Calculated properties

Compound; Symmetry; System; Theory; Result; lab value
Pt8Ti; I4/mmm; -; r2SCAN; "lattice parameter a 8.358 Å; c 3.916 Å; crystal density 19.53 g/cm^3; average distance from each atom to its closest neighbor 2.729 Å"; a = 8.312, c = 3.897 Å (diffraction)
AuIn2Ni2; P3m1; pressure: 4 GPa; r2SCAN; "lattice parameter a 4.258 Å; c 5.208 Å; crystal density 11.05 g/cm^3; average distance from each atom to its closest neighbor 2.554 Å; shortest In–neighbor distance in the first coordination shell 2.498 Å; maximum first-shell In–neighbour separation r_max 2.824 Å"; -
CoNi8; I4/mmm; -; PBEsol; "lattice parameter a 7.346 Å; c 3.463 Å; crystal density 9.390 g/cm^3; average distance from each atom to its closest neighbor 2.435 Å"; -
C2Hf3Mo2N3; R3m; pressure: 2.5 GPa; r2SCAN; "lattice parameter a 3.221 Å; c 37.92 Å; crystal density 11.60 g/cm^3; average distance from each atom to its closest neighbor 2.191 Å; shortest N–neighbor distance in the first coordination shell 2.183 Å; maximum first-shell N–neighbour separation r_max 2.469 Å"; -
Si2Sn3; R-3m; (0001) in-plane biaxial strain of +1%; r2SCAN; "lattice parameter a 4.371 Å; c 52.89 Å; crystal density 4.695 g/cm^3; average distance from each atom to its closest neighbor 2.569 Å; shortest Si–neighbor distance in the first coordination shell 2.351 Å; maximum first-shell Si–neighbour separation r_max 2.654 Å"; -
Pd9AgBi2; P4/mmm; at 4 GPa; r2SCAN; "lattice parameter a 4.023 Å; c 12.01 Å; crystal density 12.67 g/cm^3; average distance from each atom to its closest neighbor 2.802 Å; shortest Bi–neighbor distance in the first coordination shell 2.797 Å; maximum first-shell Bi–neighbour separation r_max 2.929 Å"; -
Ge2RuZr2; P4/mbm; -0.5% strain applied along the [110] axis; r2SCAN; "lattice parameter a 6.460 Å; c 4.176 Å; crystal density 8.170 g/cm^3; average distance from each atom to its closest neighbor 2.586 Å; shortest Zr–neighbor distance in the first coordination shell 2.709 Å; maximum first-shell Zr–neighbour separation r_max 3.384 Å"; -
As4B2GaIn; P1; (001) in-plane biaxial strain of -0.75%; r2SCAN; "lattice parameter a 7.597 Å; b-axis lattice constant 7.597 Å; c 8.333 Å; crystal density 5.527 g/cm^3; average distance from each atom to its closest neighbor 2.238 Å; shortest In–neighbor distance in the first coordination shell 2.518 Å"; -
CCdFKO3; P-6m2; -; r2SCAN; "lattice parameter a 5.052 Å; c 4.435 Å; crystal density 3.904 g/cm^3; average distance from each atom to its closest neighbor 1.763 Å"; a = 5.132, c = 4.432 Å (293 K, diffraction)
C8O4Te2; Pnnm; (001) in-plane biaxial strain of +3%; HSE06+D3; "lattice parameter a 4.547 Å; b-axis lattice constant 9.130 Å; c 12.00 Å; crystal density 2.768 g/cm^3; average distance from each atom to its closest neighbor 1.378 Å; shortest C–neighbor distance in the first coordination shell 1.204 Å"; -
Al5AsP2Sb2; Imm2; pressure: 1.5 GPa; HSE06; "lattice parameter a 4.063 Å; b-axis lattice constant 4.064 Å; c 28.77 Å; crystal density 3.604 g/cm^3; average distance from each atom to its closest neighbor 2.454 Å; shortest Sb–neighbor distance in the first coordination shell 2.596 Å"; -
In5N3As2; I4/mmm; -; r2SCAN; "lattice parameter a 3.591 Å; c 27.37 Å; crystal density 7.207 g/cm^3; average distance from each atom to its closest neighbor 2.334 Å"; -
SiSn3; Imm2; pressure: 1.5 GPa; r2SCAN; "lattice parameter a 4.392 Å; b-axis lattice constant 14.45 Å; c 7.610 Å; crystal density 5.286 g/cm^3; average distance from each atom to its closest neighbor 2.609 Å; shortest Sn–neighbor distance in the first coordination shell 2.619 Å"; -
hanawaltite (Cl2Hg7O3); -; (001) in-plane biaxial strain of -2%; HSE06; "lattice parameter a 6.427 Å; b-axis lattice constant 11.55 Å; c 15.24 Å; crystal density 8.945 g/cm^3; average distance from each atom to its closest neighbor 2.222 Å; shortest O–neighbor distance in the first coordination shell 2.021 Å"; Cl2Hg7O3 (Pbcm): a = 6.46, b = 11.777, c = 13.891 Å (diffraction, on the paper's own axes)
trippkeite (As2CuO4); -; (110) in-plane biaxial strain of -0.75%; r2SCAN+D3(BJ); "lattice parameter a 8.526 Å; c 5.492 Å; crystal density 4.615 g/cm^3; average distance from each atom to its closest neighbor 1.810 Å; shortest As–neighbor distance in the first coordination shell 1.770 Å; maximum first-shell As–neighbour separation r_max 1.825 Å"; unstrained As2CuO4 (trippkeite, P42/mbc): a = 8.592, c = 5.573 Å, density = 4.49 g/cm³ (single crystal)
Ga3Sc2; Immm; (100) in-plane biaxial strain of +1.5%; r2SCAN; "lattice parameter a 3.854 Å; b-axis lattice constant 5.792 Å; c 8.549 Å; crystal density 5.205 g/cm^3; average distance from each atom to its closest neighbor 2.674 Å; shortest Ga–neighbor distance in the first coordination shell 2.480 Å"; -